{"formula": "In8AlGa3P12", "sg": "P1", "xc": "PBE+D4", "mean electron mass [electron masses]": 0.08}
{"formula": "Ni5CuAl6", "sg": "Cmmm", "case": "(010) facet, 6.1 Å thick film", "xc": "SevenNet-l3i5 (machine-learned potential)", "surface energy [J/m²]": 1.52}
{"formula": "CaCdI4", "sg": "P2/m", "case": "sheet, 3L", "xc": "PBE+D3(BJ)", "ionization potential [eV]": 6.46}
{"formula": "ordered Mg0.5Zn0.5O", "sg": "R3m", "case": "(11-20) facet, 4.9 Å thick film", "xc": "PBE", "calculated band gap [eV]": 2.03, "experimental value": "Mg0.5Zn0.5O (alloy): band gap 4.5 eV (film, metastable solid solution)"}
{"formula": "MnCoPb", "sg": "P63/mmc", "case": "(11-20) facet, 4.5 Å thick film", "xc": "PBE", "density of states within about 0.2 eV of the Fermi level [states/eV per atom]": 0.955, "spin polarisation near the Fermi level [%]": -29.12, "largest spin moment on one atom [μB]": 3.333}
{"formula": "Fe6PtPd", "sg": "P4/mmm", "case": "Ni substituting for Pt, 1 in 4", "xc": "PET-OMat-S (machine-learned potential)", "substitution energy [eV]": 0.63}
{"formula": "ordered In0.5Ga0.5N", "sg": "P3m1", "case": "C_{N} defect (site 3 of 6), substituted fraction x = 1/18", "xc": "r²SCAN", "calculated widest gap near the Fermi level [eV]": 0.544, "calculated gap between filled and empty levels [eV]": 0.000, "experimental value": "In0.5Ga0.5N (alloy, wurtzite, P63mc): band gap 1.75 eV (film, 295 K, optical absorption)"}
{"formula": "ZnO", "sg": "P42/mnm", "case": "neutral Zn vacancy, 32-atom cell, Zn-rich", "xc": "MACE-MPA-0 (machine-learned potential)", "defect formation energy [eV]": 4.10}
{"formula": "ordered In0.8Al0.2Sb", "sg": "Cm", "xc": "r²SCAN", "volume [Å³ per atom]": 34.0}
{"formula": "PbSnS2", "sg": "Amm2", "case": "(010) surface, 4.1 Å film", "xc": "rVV10", "electron affinity [eV]": 3.85}
{"formula": "dhcp K", "sg": "P63/mmc", "case": "(10-10) facet, 16.3 Å thick film", "xc": "PBE", "density of states within about 0.2 eV of the Fermi level [states/eV per atom]": 0.814}
{"formula": "InGaAlAs3", "sg": "P3m1", "case": "neutral As vacancy (next to 3 Al and 1 In), 24-atom cell", "xc": "PBE+D3(BJ)", "remark": "doubtful: the moment doesn't fit the electron count, so bands are partly filled on this k-mesh", "net spin moment of the cell [μB]": 0.778, "largest spin moment on one atom [μB]": 0.141}
{"formula": "GaAl5N6", "case": "(10-10) film, approximately 9 Å in thickness, {11-20}-oriented in the parent hexagonal frame, scandium in place of the outermost aluminum", "xc": "PBEsol", "mean distance to the nearest neighbour [Å]": 1.921, "height between the outermost atoms [Å]": 8.219, "distance from a replaced site to the nearest atom of the rest of the film [Å]": 2.020}
{"formula": "Ca3SSe2", "sg": "P-6m2", "case": "(11-20) facet, 10.2 Å thick film", "xc": "r2SCAN+rVV10", "calculated smallest direct gap [eV]": 2.674}
{"formula": "ZrBrCl", "sg": "P4/nmm", "case": "(100) facet, 11.6 Å thick film", "xc": "PW91", "remark": "doubtful: it includes the strain energy of another functional's geometry", "surface energy [J/m²]": -0.28}
{"formula": "Cd3GeS4", "sg": "R3m", "case": "In_{Ge} defect, substituted fraction x = 1/4", "xc": "PBEsol", "lattice constant a [Å]": 7.629, "lattice constant c [Å]": 9.375, "mean distance from the doped site to its 3 nearest neighbours [Å]": 2.657, "change in volume per atom [%]": 0.287}
{"formula": "MnP-type NiSi", "sg": "Pnma", "xc": "LDA", "density of states within about 0.4 eV of the Fermi level [states/eV per atom]": 0.289}
{"formula": "antifluorite Ir2P", "case": "P_{i}^{0} defect, P-rich environment, 24 atoms per supercell", "xc": "PBE", "defect formation energy [eV]": 1.89}
{"formula": "TlIn", "sg": "R-3m", "case": "(11-20) surface, 8.7 Å film", "xc": "revPBE", "calculated band gap [eV]": 0.00, "experimental value": "bulk TlIn (phase not stated): band gap 0 eV (a metal, no gap)"}
{"formula": "tetragonal LaOCl", "sg": "P4/nmm", "case": "(101) surface, 14.2 Å film", "xc": "r²SCAN", "mean distance to the nearest neighbour [Å]": 2.569, "distance between the film's outermost nuclei [Å]": 15.20, "shortest distance between two atoms [Å]": 2.266}
{"formula": "Ba3SrIn4O10", "sg": "P1", "xc": "PBE", "energy of mixing from Ba2In2O5 and Sr2In2O5 in the Ima2 structure [meV/atom]": 1.787}
{"formula": "RbFe2Bi2", "sg": "I4/mmm", "case": "Sb_{Bi} defect, x_Sb = 10%", "xc": "PBEsol", "density of states within about 0.4 eV of the Fermi level [states/eV per atom]": 0.529, "spin polarisation near the Fermi level [%]": 1.37, "net spin moment of the cell [μB]": 21.88, "largest spin moment on one atom [μB]": 2.231}
{"formula": "Pt2Si", "sg": "Pnma", "case": "(010) facet, 7.3 Å thick film", "xc": "WC", "work function [eV]": 4.89, "experimental value": "Pt2Si (I4/mmm): work function 5.17 eV (photoemission in ultrahigh vacuum)"}
{"formula": "AuCuSn2", "case": "(010) film, approximately 11 Å in thickness, {0001}-oriented in the parent hexagonal frame, silicon in place of the outermost tin", "xc": "PBE", "mean distance to the nearest neighbour [Å]": 2.604, "height between the outermost atoms [Å]": 9.309, "distance from a replaced site to the nearest atom of the rest of the film [Å]": 2.417}
{"formula": "Cd2ZnS2Se", "sg": "Cm", "xc": "LDA", "energy of formation [eV per atom]": -0.69}
{"formula": "Sr3NbO4", "sg": "Pm-3m", "xc": "PBEsol", "volume [Å³ per atom]": 14.8}
{"formula": "lonsdaleite (C)", "sg": "P63/mmc", "case": "(10-10) facet, hydrogen-terminated film, 6.5 Å thick", "xc": "PBEsol", "ionization potential [eV]": 3.21}
{"formula": "LaPd2Sb2", "sg": "P4/nmm", "case": "(100) facet, 4.7 Å thick film", "xc": "PET-MAD-S 1.6 (machine-learned potential)", "surface energy [J/m²]": 0.68}
{"formula": "ScAlO3 perovskite", "sg": "Pnma", "case": "(001) facet, 9.9 Å thick film", "xc": "rigid-ion Morse (force field)", "surface energy [J/m²]": 2.28}
{"formula": "AuPTeI", "sg": "Pmc21", "xc": "r²SCAN", "remark": "doubtful: it includes the strain energy of another functional's geometry", "energy of mixing from AuTe2I and AuP2I in the Pmma structure [meV/atom]": 18.04}
{"formula": "CuCdAsBr", "case": "V_{Cu}^{0} defect in a sheet, cell size N_atoms = 36", "xc": "r²SCAN", "density of states within about 0.4 eV of the Fermi level [states/eV per atom]": 0.227}
{"formula": "MgCdZn2S4", "sg": "P3m1", "case": "(11-20) facet, 9.8 Å thick film", "xc": "PBEsol", "electron affinity [eV]": 3.79}